Calculated properties

When SnSe3 (P21/m) is calculated with HSE06, the computed band gap is 0.28 eV. When α-As2Te3 (C2/m) is calculated with HSE06, the computed band gap is 0.76 eV. Experimentally, As2Te3 (C2/m) has a band gap of 1.0 eV (298 K). We ran r²SCAN on CuAlSeS (#24) and found that its computed band gap is 1.83 eV. We ran HSE06 on Sn4(CO3)Cl6·H2O (#11) and found that its computed band gap is 3.82 eV. When La3AlC3 (#51) is calculated with r2SCAN+rVV10, the computed band gap is 0.00 eV. We ran DD-r2SCANH with spin-orbit coupling on HgBeS2 (#122) and found that its computed band gap is 2.77 eV. We ran HSE06 on LiCaMgSiN3 (#12) and found that its computed band gap is 4.23 eV. Experiment gives LiCaMgSiN3 (C2/m) a band gap of 4.6 eV (powder, doped, UV/vis reflectance edge). When half-Heusler ScNiBi (F-43m) is calculated with r2SCAN+rVV10, the computed band gap is 0.26 eV. When Ca7Ce8Re8AgH48 (#216) is calculated with HSE06, the computed band gap is 0.46 eV. When GeSiSe3 (#12) is calculated with HSE06, the computed band gap is 1.63 eV. We ran PBE0 on NdZr15O32 (#1) (remark: 4f levels left out) and found that its computed band gap is 2.48 eV. When BiMg24Al15N32 (#1) (spin-restricted) is calculated with r2SCANh, the computed band gap is 2.89 eV. We ran HSE06 on HgInAlO4 (#74) and found that its computed band gap is 2.02 eV. When DyPaO4 (#141) is calculated with HSE06 (remark: 4f levels left out), the computed band gap is 4.45 eV. When Ge4Se3S (#2) is calculated with r2SCAN+rVV10, the computed band gap is 1.11 eV. In experiments on GeS0.25Se0.75 (alloy, Pnma), the band gap is 1.27 eV (nanostructure, diffuse reflectance). When K2AuSb (#63) is calculated with G0W0 with spin-orbit coupling, the computed band gap is 1.78 eV. We ran HSE06 on HgInPTe (R3m) (remark: without spin-orbit coupling) and found that its computed band gap is 0.13 eV. We ran r2SCAN+rVV10 on Rb2Pb2Te3 (Pnma) and found that its computed band gap is 1.27 eV. When MgZnS2 (I-42d) is calculated with r²SCAN, the computed band gap is 3.40 eV. When bismuth tungstate (#41) is calculated with G0W0 with spin-orbit coupling, the computed band gap is 3.42 eV. We ran r²SCAN on Os3Pt (#139) and found that its computed band gap is 0.00 eV. We ran GW (G₀W₀@HSE06) on Ag2CdSiO4 (#82) (start: HSE06) and found that its computed band gap is 2.07 eV. When Li3SrP2 (#12) is calculated with G0W0 with spin-orbit coupling, the computed band gap is 1.24 eV. We ran HSE06 on Zr3SbN (#63) and found that its computed band gap is 0.00 eV.